{"formula": "NbPd", "case": "(100) film, about 9 Å thick (on the ordered crystal's own axes), with V for the outermost Nb", "xc": "r²SCAN", "magnetic moment [μB/atom]": 0.7}
{"formula": "tetragonal intermetallic RuPt", "sg": "P4/mmm, no. 123", "case": "neutral O at an interstitial site (O_{i}), Pt-rich environment, 32 atoms per supercell", "xc": "GGA-PBEsol", "formation energy [eV]": 2.0}
{"formula": "monoclinic Sn2Si5C6Ge", "sg": "Cm, no. 8", "xc": "GGA-PBEsol", "density of states within about 0.4 eV of the Fermi level [states/eV per atom]": 0.099}
{"formula": "orthorhombic intermetallic FeCo3Pd3", "sg": "Imm2, no. 44", "case": "(010) face, 5.3-Å-thick slab", "xc": "r²SCAN", "work function [eV]": 4.4}
{"formula": "LuCu6O8", "sg": "Fm-3m", "xc": "GGA-PBEsol", "bulk modulus [GPa]": 146}
{"formula": "trigonal IrLaSbO6", "sg": "P312, no. 149", "case": "(11-20) face, 5.3-Å-thick slab", "xc": "HSE", "remark": "doubtful: it includes the strain energy of another functional's geometry", "surface energy [J/m2]": 1.2}
{"formula": "orthorhombic intermetallic SrPdNiGa5", "sg": "Imm2, no. 44", "case": "(010) face, 10.7-Å-thick slab", "xc": "r²SCAN", "density of states within about 0.2 eV of the Fermi level [states/eV per atom]": 0.463}
{"formula": "tetragonal SrAg2Si2 (strontium silver silicide)", "sg": "I4/mmm, no. 139", "xc": "r²SCAN", "lattice constant a [Å]": 4.390, "lattice constant c [Å]": 10.48, "lab value": "a = 4.383, c = 10.464 Å (X-ray powder diffraction)"}
{"formula": "monoclinic Cd8S6TeSe", "sg": "Pm, no. 6", "xc": "GGA-PBEsol", "onset of strong absorption (10 per μm) [eV]": 2.481, "reflectance at 589 nm [%]": 23.28, "refractive index at 589 nm": 2.821, "extinction coefficient at 589 nm": 0.327, "refractive index at 193 nm": 1.921, "extinction coefficient at 193 nm": 1.731}
{"formula": "trigonal Li2PtBr6 (lithium platinum bromide)", "sg": "P-31m, no. 162", "xc": "r2SCAN+rVV10", "electron effective mass [m_e]": 2.14}
{"formula": "gamma′-Co3Ta", "case": "Ru atom occupying a Ta lattice site (RuTa), 1 out of 8", "xc": "r²SCAN", "substitution energy [eV]": 2.3}
{"formula": "W5S7Se3", "case": "Sb substituting for S (site 3 of 7) in a sheet, 1 in 14", "xc": "DFT-LDA", "net spin moment of the cell [μB]": 0.989, "largest spin moment on one atom [μB]": 0.212}
{"formula": "monoclinic CdGa5Al5O16 (cadmium gallium aluminum oxide)", "sg": "Cm, no. 8", "xc": "HSE", "lattice constant a [Å]": 10.07, "lattice constant b [Å]": 5.832, "lattice constant c [Å]": 9.842}
{"formula": "Ni5Ge (nickel germanide)", "case": "(100) film, roughly 11 Å in thickness, outermost Ni sites occupied by Co", "xc": "HSE", "remark": "doubtful", "work function [eV]": 4.0}
{"formula": "tetragonal BaIn2O4 (barium indium oxide)", "sg": "I41/amd, no. 141", "case": "N atom occupying an O lattice site (NO), 1 out of 16", "xc": "GGA-PBEsol", "substitution energy [eV]": 4.7}
{"formula": "rhombohedral ordered Hf0.25Zr0.75Se2", "sg": "R-3m, no. 166", "case": "neutral Zr interstitial (Zr_{i}), 24-atom supercell, elemental reference states", "xc": "r2SCAN+D3(BJ)", "formation energy [eV]": -1.6}